Formula	Symmetry	Case	measured	Theory	Remark	Result
FePtPdNi	P2/m	+3% uniaxial strain along [100]	-	DFT (PBEsol)	-	longest Ni–neighbour distance in the first coordination sphere 2.678 angstrom; average transverse strain -0.826 %
SrMnO3	Pm-3m	at 4.5 GPa	SrMnO3 (4-layer polytype, P63/mmc) at ambient pressure: bulk modulus = 115.6 GPa (powder, synchrotron XRD in diamond anvil cell)	r2SCAN meta-GGA	-	compression modulus 207 GPa
CsNaCd8Bi6	Pmmm	-	-	PET-OMat-S (machine-learned potential)	without LO-TO splitting	ω_max(Γ) 114 cm-1
SiC	P3m1	-	-	GFN1-xTB (tight binding)	-	lowest optical-branch frequency at the BZ center (negative for an imaginary mode) 184.3 cm-1
hexagonal Mg₂Zr₃O₈	P6₃mc	-	-	SevenNet-l3i5 (machine-learned potential)	-	mean atomic volume 13 Å³/atom
orthorhombic ordered BaZr₀.₅Ti₀.₅O₃	Amm2	+1% biaxial strain in the (100) plane	-	PET-MAD-S 1.6+D3(BJ) (machine-learned potential)	without LO-TO splitting	ω_max(Γ) 716 cm-1
trigonal CdHg₃Zn₂O₆	P3m1	at 3 GPa	-	DFT (PBEsol)	-	mean atomic volume 15 Å³/atom
trigonal TiMo₂ReS₈	P3m1	+3% biaxial strain in the (0001) plane	-	RPBE	doubtful	average DOS within approximately ±0.4 eV of the Fermi level 0.291 states/eV per atom
Ga3AlSb3As	Amm2	+2.4% biaxial strain in the (001) plane	-	DFT (PBE)	-	longest Sb–neighbour distance in the first coordination sphere 2.732 angstrom; perpendicular strain ε_⊥ along the (001) normal -2.206 %
Au4InSi	C2	-	-	DFT (PBEsol)	-	mean atomic volume 18 Å³/atom
orthorhombic AuAg₃In₃Ga	Amm2	-	-	DFT (PBE)	-	longest Au–neighbour distance in the first coordination sphere 3.253 angstrom
ScTaO4	Cmc21	+0.8% biaxial strain in the (100) plane	-	DFT (PBE)	-	unit-cell parameter a 3.732 angstrom; unit-cell edge length b 16.02 angstrom; c 5.300 angstrom; crystallographic density D_x 6.077 g/cm3; mean distance to the closest neighbouring atom 1.972 angstrom; shortest O–neighbor distance in the first coordination shell 1.849 angstrom